Computed values

Calculations on wurtzite indium arsenide (space group P6_3mc, No. 186) (-1% biaxial strain in the (0001) plane) with GGA-PBE yield a volume of 29.2 Å³ per atom. As measured, unstrained InAs (F-43m) has a volume of 27.79 Å³/atom (diffraction).